rVV10 predicts that YAl3N4 (P-43m) has a harmonic average of the effective mass of holes over crystal directions of 1.562 m0.

PBEsol+D3(BJ) gives CuAu-ordered In0.5Ga0.5P a harmonic average of the effective mass of holes over crystal directions of 0.135 m0.

r2SCAN+rVV10 predicts that anhydrite (CaSO4) (Cmcm) (under biaxial strain of -0.5% in the (100) plane) (remark: doubtful) has a harmonic average of the effective mass of holes over crystal directions of 3.555 m0.

DFT (PBEsol) predicts that MgLaYO4 (I4mm) (at a pressure of 4 GPa) (remark: doubtful) has a harmonic average of the effective mass of holes over crystal directions of 1.661 m0.

WC predicts that 4H-SiC (under biaxial strain of +1% in the (0001) plane) has a harmonic average of the effective mass of holes over crystal directions of 0.611 m0. Measurements on unstrained SiC (4H, P63mc) find a hole mass of 1 m_e (density-of-states).

r2SCAN meta-GGA gives ordered SrTi0.5Zr0.5O3 (P4/mmm) (constrained to the Ca2TiZrO6 lattice) (remark: doubtful) a harmonic average of the effective mass of holes over crystal directions of 1.286 m0.

GFN1-xTB (tight binding) gives Ag3IBr2 (P-3m1) (remark: doubtful) a harmonic average of the effective mass of holes over crystal directions of 0.518 m0.

DFT-LDA predicts that CdZn3O4 (Amm2) (remark: doubtful: the gap is so narrow that the bands may be inverted) has a harmonic average of the effective mass of holes over crystal directions of 0.199 m0.

DFT (PBE) gives V2MnCoBi2 (R3m) (remark: doubtful: the gap is so narrow that the bands may be inverted) a harmonic average of the effective mass of holes over crystal directions of 0.895 m0.

LAK predicts that ordered Al0.25Ga0.75N (P-43m) has a harmonic average of the effective mass of holes over crystal directions of 0.514 m0.

r2SCAN+rVV10 gives BiTaC2 (P6_3mc) a harmonic average of the effective mass of holes over crystal directions of 0.466 m0.

PBE+D3 gives GeSiO4 (Cmmm) (-0.8% uniaxial strain along [100]) a harmonic average of the effective mass of holes over crystal directions of 1.350 m0, an energy relative to the unstrained structure of 0.829 meV per atom and an axial stress under uniaxial loading (tensile positive) of -3.785 GPa.

DFT (PBE) gives wurtzite ZnS (P63mc) (-3% uniaxial strain along [1-100]) a harmonic average of the effective mass of holes over crystal directions of 0.455 m0, an energy relative to the unstrained structure of 5.206 meV per atom and an axial stress under uniaxial loading (tensile positive) of -2.642 GPa. As measured, unstrained ZnS (P63mc) has a hole mass of 1.4 m_e (along c, top).

r2SCAN+rVV10 gives Ba2BiNbO6 (Pmm2) (remark: doubtful) a harmonic average of the effective mass of holes over crystal directions of 1.029 m0.

r2SCAN meta-GGA gives Pb3SnI8 (P3m1) (remark: doubtful) a harmonic average of the effective mass of holes over crystal directions of 2.029 m0.

DFT (PBEsol) gives ordered Cs0.5K0.5I (P-3m1) a harmonic average of the effective mass of holes over crystal directions of 0.925 m0, an arithmetic mean of the Voigt and Reuss shear moduli of 4.99 GPa, an E_VRH of 13.08 GPa, an elastic stiffness c11 of 15.03 GPa and an elastic stiffness c12 of 9.30 GPa.

DFT (PBEsol) gives Ruddlesden–Popper Li2SrNb2O7 (Cmcm) (uniaxially strained by -0.5% along [010]) (remark: doubtful) a harmonic average of the effective mass of holes over crystal directions of 2.524 m0.

DFT (PBEsol) gives a two-dimensional crystal of ordered ZnSe0.5Te0.5 (constrained to the Sn2SeTe lattice) (remark: doubtful: a control may not isolate what it is meant to, or may not be quite as described) a harmonic average of the effective mass of holes over crystal directions of 0.425 m0.

r2SCAN meta-GGA predicts that ScGa2In3N6 (C2/m) (under uniaxial strain of +3% in the [001] direction, other dimensions fixed) (remark: doubtful) has a harmonic average of the effective mass of holes over crystal directions of 0.617 m0.

DFT-LDA predicts that Sc4InGaN6 (Pm) (remark: doubtful) has a harmonic average of the effective mass of holes over crystal directions of 0.556 m0.

revPBE gives CuInPI (I2_12_12_1) (shear strain of +3% between the [010] and [001] directions) (remark: doubtful: the differences between the cells may be largely numerical noise or rounding) a harmonic average of the effective mass of holes over crystal directions of 0.214 m0.

r2SCAN meta-GGA predicts that ordered PbS0.2Se0.8 (Immm) (remark: doubtful) has a harmonic average of the effective mass of holes over crystal directions of 0.139 m0.

DFT (PBEsol) predicts that K2NiF4-type Rb2MgF4 (I4/mmm) (constrained to the Rb2MnF4 lattice) (remark: doubtful) has a harmonic average of the effective mass of holes over crystal directions of 4.747 m0.

DFT (PBEsol) gives ordered AlP0.5Sb0.5 (P3m1) (uniaxially strained by -0.5% along [11-20]) (remark: doubtful: the gap is so narrow that the bands may be inverted) a harmonic average of the effective mass of holes over crystal directions of 0.272 m0.